{"compound": "Ba2O6SnZr", "space_group": "Fm-3m, No. 225", "system": "-1.5% axial strain in the [111] direction", "expt.": "unstrained BaZr0.5Sn0.5O3 (alloy, Pm-3m): band gap = 4.2 eV (UV-vis diffuse reflectance at room temperature)", "method": "PBE", "calculated band gap [eV]": 3.8}
{"compound": "WMo3N2", "space_group": "Imm2", "method": "LAK", "calculated band gap [eV]": 0.0}
{"compound": "La2LuO6Y", "space_group": "Pm, No. 6", "system": "-1.5% axial strain in the [100] direction", "method": "PBE", "calculated band gap [eV]": 4.0}
{"compound": "AlN3Sc2", "space_group": "I4/mmm, No. 139", "system": "+3% axial strain in the [110] direction", "method": "r2SCAN0", "calculated band gap [eV]": 2.4}